Calculated properties

BiGaO₃ (P6₃/mmc, #194) / GGA-PBEsol / bulk elastic modulus: 156 GPa
TaWMo₂ (Fm3̄m, #225) / SevenNet-0 (machine-learned potential) / bulk elastic modulus: 253 GPa
TiN, fixed HfN cell / GGA-PBEsol / bulk elastic modulus: 111 GPa; vs experiment: unstrained TiN (Fm-3m): bulk modulus 292 GPa
La₄SbP₃ (Pm3̄m, #221) / PET-MAD-S 1.6 (machine-learned potential) / bulk elastic modulus: 59 GPa
TaNbRu₂ (P4/mmm, #123) / GGA-PBEsol / bulk elastic modulus: 255 GPa
Ga₃NP₂ (P3m1, #156) / revPBE / bulk elastic modulus: 86 GPa
Hf₂ZrNbO₈ (R3m, #160) / SevenNet-0 (machine-learned potential) / bulk elastic modulus: 235 GPa
beta-brass (CuZn) (Pm3̄m, #221) / r²SCAN / bulk elastic modulus: 132 GPa; vs experiment: bulk modulus 116.2 GPa (from measured elastic constants)
InGaO3 (R3c) / PET-OMAD-S (machine-learned potential) / bulk elastic modulus: 171 GPa
Cd2AsI (P3m1) / GGA-PBE / bulk elastic modulus: 16 GPa
B₅AsSb₄ (R3m, #160) / PET-OMAD-S (machine-learned potential) / bulk elastic modulus: 103 GPa
OsSe₂ (Pnnm, #58), fixed FeSe₂ cell / GGA-PBEsol / bulk elastic modulus: 309 GPa
Zn2PbAs (Pm) / MACE-MPA-0 (machine-learned potential) (remark: doubtful) / bulk elastic modulus: 48 GPa
In₃Al₂P₂As₃ (R3m, #160) / GFN1-xTB (tight binding) / bulk elastic modulus: 62 GPa
InGa₃N₄ (P3m1, #156) / PET-OMat-S (machine-learned potential) / bulk elastic modulus: 147 GPa
Ni₃Au (Pm3̄m, #221) / EAM (force field) / bulk elastic modulus: 146 GPa